Simulation summary

Within DFT-PBEsol, monoclinic ZrSnS₄ in P2₁ is found to have a mean atomic volume of 21.4 A^3/atom.

tetragonal Hg₂GePbP₄ in I-4 was studied in DFT-r2SCAN, where its mean atomic volume equals 24.7 A^3/atom.

Within DFT-PBEsol, CaMg3B16 in Pm is found to have a mean atomic volume of 9.0 A^3/atom.

triclinic Ag₅In₂Sn₂ in P-1 was studied in PET-OMAD-S (machine-learned potential), where its mean atomic volume equals 20.1 A^3/atom.

Within DFT-PBEsol, rhombohedral Sc₄Pd₂Al in R-3m is found to have a mean atomic volume of 19.5 A^3/atom.

monoclinic MoOI₃Cl in Cm was studied in vdW-DF3-opt2, where its mean atomic volume equals 28.2 A^3/atom.

Within r²SCAN+D3(BJ), monoclinic Ga₂Te₂S₃ in C2/m is found to have a mean atomic volume of 25.7 A^3/atom.

Within DFT-PBEsol, monoclinic AgZn₂GaTe₄ in Pm is found to have a mean atomic volume of 29.1 A^3/atom.

BaMgGe in Pnma was studied in MACE-MPA-0 (machine-learned potential), where its mean atomic volume equals 29.1 A^3/atom. When BaMgGe (P4/nmm) is measured, the volume is 28.42 Å³/atom (diffraction).

Within DFT-PBEsol, tetragonal Sc₄AsTe₃ in I4/mmm is found to have a mean atomic volume of 23.4 A^3/atom.

Within DFT-HSE06, low cristobalite (SiO₂) is found to have a mean atomic volume of 15.2 A^3/atom. Experimentally, SiO2 (P41212) has a volume of 14.35 Å³/atom (diffraction).

Within MEAM (force field), tetragonal Fe₇Co in P4/mmm is found to have a mean atomic volume of 11.7 A^3/atom.